Computed values

## TaNO (#12), -0.8% biaxial strain in the (001) plane
r2SCAN results
volume: 13.3 Å³/atom
experiment: unstrained TaNO (C2/m): volume = 13.51 Å³/atom (diffraction)

## n = 2 Ruddlesden–Popper Sr3Ti2O7, -0.8% biaxial strain in the (001) plane
r2SCAN results
volume: 12.8 Å³/atom
experiment: unstrained Sr3Ti2O7 (I4/mmm): volume = 12.92 Å³/atom (diffraction)

## MgSnO2 (#107), -0.5% biaxial strain in the (100) plane
LDA results
volume: 16.4 Å³/atom

## Cu2ZnGeSeSTe2 (#8)
PBEsol results
volume: 23.0 Å³/atom

## H2AlBr5 (#1)
HSE06+D3(BJ) results
volume: 26.9 Å³/atom

## In3Ga5P2As6 (#160), +1.6% biaxial strain in the (0001) plane
r²SCAN+rVV10 results
volume: 24.5 Å³/atom

## NaLiPd3O4 (#44)
PBEsol results
volume: 11.8 Å³/atom

## RbLaO2 (#160)
r2SCAN results
volume: 19.9 Å³/atom
experiment: RbLaO2 (R-3m): volume = 19.82 Å³/atom (diffraction)